Simulation summary

At the r2SCAN+rVV10 level, Zn substituting for Mn in Cs2MnF5 in P4/mmm (1 in 4) (remark: not the ground state) shows a net spin moment of the cell of 11 μB and a largest spin moment on one atom of 3.278 μB.

At the SOGGA level, Nb<sub>4</sub>CuNiAl<sub>6</sub> in P2/m shows a density of states within about 0.4 eV of the Fermi level of 0.517 states/eV per atom.

According to r²SCAN, As<sub>Se</sub> (site 4 of 4) in LaSe<sub>2</sub> in Pma2 (sublattice concentration 1/16) has a computed gap between filled and empty levels of 0.000 eV and a computed widest gap near the Fermi level of 0.207 eV. Measurements on LaSe2 (P21/c) find a band gap of 1.06 eV (film, optical transmission).

According to r2SCAN+SOC, Re substituting for W (next to 8 W) in W3Mo in Fm-3m (1 in 24) (remark: doubtful) has a density of states within about 0.4 eV of the Fermi level of 0.518 states/eV per atom.

According to HISS, a (110)-oriented Hf<sub>5</sub>Ru<sub>4</sub>Ni surface in P4/mmm (9.0 Å thick film) (remark: doubtful: it includes the strain energy of another functional's geometry) has a surface energy of 2.52 J/m2.

According to SevenNet-l3i5 (machine-learned potential), the (100) surface of Ba2CaB2S6 in C2/m (5.0 Å film) has a surface energy of 0.39 J/m2.

At the HSE06 level, a thin film exposing the (11-20) face of SrAu<sub>2</sub>Ga<sub>2</sub>Sn (roughly 9 angstroms thick) shows a computed band gap of 0.00 eV.

According to HSE06, Hg substituting for Al in AuAlS2 in C2/c (8.33% Hg) has a computed widest gap near the Fermi level of 1.365 eV and a computed gap between filled and empty levels of 0.000 eV.